We ran r2SCAN meta-GGA on Mg3ZnS4 (Pmn2_1) and found that its volume is 21.8 Å^3/atom.
We ran r2SCAN+rVV10 on La2(CN2)NCl (Cmmm) and found that its crystal elongation from the Wulff construction is 1.37, its equilibrium morphology flatness is 1.284, its surface area fraction of the dominant form on the equilibrium crystal shape is 60 %, its area-averaged γ of the equilibrium crystal shape (ECS) is 0.80 J/m2, its energy of formation of a 5 nm nanocrystal is -1.515 eV per atom and its equilibrium morphology sphericity is 0.84.
We ran r2SCAN+rVV10 on MnHf3S8 (R-3m) and found that its computed bandgap is 0.45 eV.
When Si3N4 (amorphous) is measured, the band gap is 5.0 eV (298 K). When β-Si3N4 (P63/m) is calculated with HSE06 hybrid DFT, the computed bandgap is 5.78 eV.
When Sc3TeS (P2_1/m) is calculated with r2SCAN meta-GGA, the E_f is -1.31 eV per atom.
When HfRuGa (P-62m) is calculated with r2SCAN meta-GGA, the bulk modulus K is 191 GPa.
We ran r2SCAN+rVV10 on Sc2SBr2 (R-3m) and found that its E_f is -2.00 eV per atom.
When In24Al12ON36 (P1) (no spin) is calculated with r2SCAN meta-GGA, the volume is 13.5 Å^3/atom.
When LuMn6Ge6 (P6/mmm) is measured, the volume is 14.69 Å³/atom (diffraction). When LuMn6Ge6 (P6/mmm) is calculated with r2SCAN meta-GGA, the volume is 14.4 Å^3/atom.
We ran r2SCAN meta-GGA on Be15CrO16 (Cm) and found that its shear modulus is 138 GPa and its Young modulus is 341 GPa.
When a neutral V vacancy in ZnV2O6 (C2/c) is calculated with r2SCAN+U, the change in total supercell magnetisation on introducing a vacancy is 1 μ_B.
When LaSbS3 (Pnma) is calculated with r2SCAN+rVV10, the volumetric mass density is 5.09 g/cm^3, the decomposition energy (negative if stable) is 27 meV/atom and the cohesive energy of the solid is 4.65 eV per atom.
We ran r2SCAN+rVV10 on a (10-14)-oriented TaNbC2 surface (R-3m) and found that its γ_surf is 1.96 J/m2.
When the (120) surface of Ta3Ge (P42/n) is calculated with r2SCAN+rVV10, the γ_surf is 2.77 J/m2.
We ran r2SCAN meta-GGA on a (10-12)-oriented Nb2CP surface (P6_3/mmc) and found that its γ_surf is 2.17 J/m2.
We ran the study of a defect (r2SCAN+rVV10, against HSE06's band edges) on a Tl atom occupying a Hg lattice site (TlHg) in cinnabar-type HgSe and found that its defect formation energy E_f (E_F at midgap, most favorable chemical potentials) is 0.33 eV.
We ran r2SCAN+rVV10 on Cu2ZnSiSe2S2 (C2) and found that its E_f is -0.57 eV per atom.
We ran r2SCAN meta-GGA on LiTb2Pd5 (I4/mmm) (remark: 4f moments left out) and found that its net spin moment is 0.00 μB/atom.
When a (11-20)-oriented Ag2Ta4O11 surface (R-3c) is calculated with HSE06, as a correction to r2SCAN, the electron affinity χ calculated with HSE06 is 3.86 eV and the HSE06 ionisation potential (IP) is 8.01 eV.
When a (010)-oriented Zr3NiO surface (Cmcm) is calculated with r2SCAN meta-GGA (remark: on the Zr side of (010), next to Zr), the dissociation barrier of adsorbed H2 (r2SCAN) is 0.02 eV, the E_FS(H2 dissociation, adjacent fragments, r²SCAN) is -2.39 eV and the DFT-r2SCAN transition-state energy for bond cleavage in H2 is -0.25 eV.
We ran r2SCAN meta-GGA on Sc3SbO6 (R-3) and found that its E_f is -3.02 eV per atom.
When monoclinic Cu2SiS3 (Cc) is calculated with r2SCAN meta-GGA, the optical dielectric constant calculated with r2SCAN is 7.88.
We ran r2SCAN+D4 on a (0001)-oriented GeAs2Te4 surface (R-3m) and found that its γ_surf is 0.14 J/m2.
We ran r2SCANh on calcite-type InBO3 and found that its E_f is -2.31 eV per atom.
When MnP-type PdSn is calculated with r2SCAN meta-GGA, the lowest antisite pair formation energy is 2.20 eV.
We ran r2SCAN meta-GGA on a (21-31)-oriented BaPd3Au2 surface (P6/mmm) and found that its workfunction is 4.08 eV.
We ran r2SCAN+rVV10 on RhTaO4 (I41md) and found that its E_f is -2.24 eV per atom.
We ran the study of doping limits (r2SCAN+rVV10, against HSE06's band edges) on Ag2CdSnTeSe3 (Cm) and found that its depth of the n-type pinning level below the bottom of the conduction band is -0.05 eV and its Fermi-level limit for hole doping, measured upward from the top of the valence band is 0.03 eV.
In experiments on ZnSe (F-43m), the surface energy is 0.6 J/m² ((110) face, fracture energy, fracture experiments). When a (11-20)-oriented wurtzite ZnSe surface (P6_3mc) is calculated with r2SCAN meta-GGA, the γ_surf is 0.37 J/m2.
When a (112)-oriented MnPd3Cu4 surface (P4/mmm) (slab: large) is calculated with r2SCAN meta-GGA, the r²SCAN ΔE_ads(F) is -0.864 eV.
When PaOs3 (Pm-3m) is calculated with r2SCAN+rVV10 (remark: with most of the surface rearranged), the crystal elongation from the Wulff construction is 1, the equilibrium morphology flatness is 1, the area-averaged γ of the equilibrium crystal shape (ECS) is 2.474 J/m2, the energy of formation of a 5 nm nanocrystal is 0.193 eV per atom and the equilibrium morphology sphericity is 0.98.
When BiGa2Se4 (P4/nnc) is calculated with HSE06 hybrid DFT, the computed bandgap is 2.84 eV.